Computed values

Task: estimate the GGA-PBEsol result for Mo$_6$NiTe$_8$ (R$\bar{3}$, rhombohedral) (constrained to the Mo$_6$NiSe$_8$ lattice).
Answer: calculated band gap E$_g$ 0.00 eV

Task: estimate the DFT-LDA result for magnesium bismuthide (Mg$_3$Bi$_2$) (P$\bar{3}$m1, trigonal) (constrained to the Mg$_3$Sb$_2$ lattice).
Answer: calculated band gap E$_g$ 0.00 eV
In experiments on Mg3Bi2 (amorphous), the optical gap is 0.26 eV (film, 85 K, as deposited, unannealed, optical absorption).

Task: estimate the GW (G0W0 from PBE) result for ordered Mg$_{0.25}$Zn$_{0.75}$O (I$\bar{4}$2m, tetragonal) (+1.5% biaxial strain parallel to (001)).
Answer: calculated band gap E$_g$ 2.59 eV
When Mg0.25Zn0.75O (alloy, P63mc) is measured, the band gap is 3.83 eV (film, optical absorption).

Task: estimate the GGA-PBE result for LiAgTa$_2$O$_6$ (R32, rhombohedral).
Answer: calculated band gap E$_g$ 1.96 eV

Task: estimate the HSE06@PBE result for a freestanding sheet of magnesium iodide (MgI$_2$) (uniaxial strain ε$_{yy}$ = -1.6%, y in-plane and ⊥ shortest lattice vector).
Answer: calculated band gap E$_g$ 4.47 eV

Task: estimate the HSE06@PBE result for Na$_6$S$_5$O (P31m, trigonal) (-1% biaxial strain parallel to (0001)).
Answer: calculated band gap E$_g$ 2.08 eV

Task: estimate the revPBE result for AlW$_2$ (Fmmm, orthorhombic).
Answer: calculated band gap E$_g$ 0.00 eV

Task: estimate the revTPSS result for FeCo$_2$Ni (P4/mmm, tetragonal) (-0.5% biaxial strain parallel to (100)).
Answer: calculated band gap E$_g$ 0.00 eV

Task: estimate the RPBE result for a freestanding sheet of germanium selenide (GeSe) (in-plane ε$_{xx}$ = ε$_{yy}$ = -3%) (remark: doubtful: it relaxed to a cell whose proportions differ from the given one's by over 8%).
Answer: calculated band gap E$_g$ 1.20 eV

Task: estimate the PBE+D3(BJ) result for orthorhombic silicon disulfide (-1.5% strain applied along the [010] axis).
Answer: calculated band gap E$_g$ 2.63 eV

Q: What does HSE06@PBE give for K$_2$NaCl$_3$ (I4/mmm, tetragonal)?
A: The calculated band gap E$_g$ is 6.15 eV.

Task: estimate the GGA-PBEsol result for fluorite CdF2 (Fm-3m) (on the lattice of CaF2).
Answer: calculated band gap E$_g$ 2.77 eV
Experimentally, unstrained CdF2 (Fm-3m) has a band gap of 8.0 eV (approximate).

Task: estimate the r²SCAN result for NaBaTiBiO6 (F-43m).
Answer: calculated band gap E$_g$ 1.23 eV

Task: estimate the r²SCAN result for ordered Zr$_{0.5}$Ti$_{0.5}$N (R$\bar{3}$m, rhombohedral) (ε$_{biax}$ = +3% in the (0001) plane, all other strains zero).
Answer: calculated band gap E$_g$ 0.00 eV

Q: What does GGA-PBEsol give for Ru2Ni2Cu (C2/m) (-0.8% biaxial strain in the (100) plane)?
A: The calculated band gap E$_g$ is 0.00 eV.

Task: estimate the HSE06@PBE result for ordered Hf$_{0.75}$Zr$_{0.25}$O$_2$ (Pmm2, orthorhombic) (ε$_{biax}$ = +1.6% in the (100) plane, all other strains zero).
Answer: calculated band gap E$_g$ 6.35 eV

Q: What does GW (G0W0 from PBE) give for 2H-tungsten diselenide (P6$_3$/mmc, hexagonal) (-1% biaxial strain parallel to (0001))?
A: The calculated band gap E$_g$ is 1.24 eV.
Measurements on unstrained WSe2 (2H, P63/mmc) find a band gap of 1.3 eV (time-resolved ARPES).

Q: What does GGA-PBEsol give for W$_2$CoB$_2$ (Immm, orthorhombic) (under 4 GPa pressure)?
A: The calculated band gap E$_g$ is 0.00 eV.

Task: estimate the GGA-PBE result for Bi5As3 (R3m) (on the lattice of Sb5As3).
Answer: calculated band gap E$_g$ 0.00 eV

Task: estimate the GW (G0W0 from PBE) result for cubic potassium niobate.
Answer: calculated band gap E$_g$ 2.26 eV

Task: estimate the GGA-PBEsol result for HfTiN (Cmmm, orthorhombic) (-3% uniaxial deformation along [010], cell otherwise fixed).
Answer: calculated band gap E$_g$ 0.00 eV

Task: estimate the PBE+rVV10L result for IrNi$_3$Si$_4$ (Pmc2$_1$, orthorhombic).
Answer: calculated band gap E$_g$ 0.00 eV

Q: What does HSE06@PBE give for SnGe$_3$Si$_2$N$_8$ (Pm, monoclinic) (+1.5% strain applied along the [100] axis)?
A: The calculated band gap E$_g$ is 3.28 eV.

Task: estimate the HSE result for stannite copper cadmium tin selenide (-2.4% biaxial strain parallel to (001)).
Answer: calculated band gap E$_g$ 0.59 eV
As measured, unstrained Cu2CdSnSe4 (I-42m) has a band gap of 0.89 eV.

Task: estimate the B3LYP result for LaH$_3$O$_3$ (P6$_3$, hexagonal) (constrained to the YH$_3$O$_3$ lattice).
Answer: calculated band gap E$_g$ 7.09 eV

Task: estimate the WC result for YPtAl (P-62m).
Answer: calculated band gap E$_g$ 0.00 eV

Task: estimate the GGA-PBE result for MnFeCo$_2$Pt$_2$Ni$_2$ (P4/mmm, tetragonal) (-1.2% biaxial strain parallel to (001)).
Answer: calculated band gap E$_g$ 0.00 eV

Q: What does r²SCAN give for NiAgSe$_2$S$_2$ (P2/m, monoclinic)?
A: The calculated band gap E$_g$ is 0.00 eV.

Q: What does GGA-PBEsol give for Ti$_4$Co$_7$Ge$_3$Si$_3$ (R3m, rhombohedral) (under 8 GPa pressure)?
A: The calculated band gap E$_g$ is 0.00 eV.

Task: estimate the GGA-PBEsol result for KEuPd$_5$Ag$_5$ (Cmm2, orthorhombic).
Answer: calculated band gap E$_g$ 0.00 eV

Task: estimate the GGA-PBEsol result for Ir$_2$Pd$_2$AlAs (P4mm, tetragonal).
Answer: calculated band gap E$_g$ 0.00 eV

Task: estimate the GGA-PBE result for B1 sodium chloride.
Answer: calculated band gap E$_g$ 5.19 eV
Measurements on NaCl (Fm-3m) find a band gap of 9.0 eV (approximate value).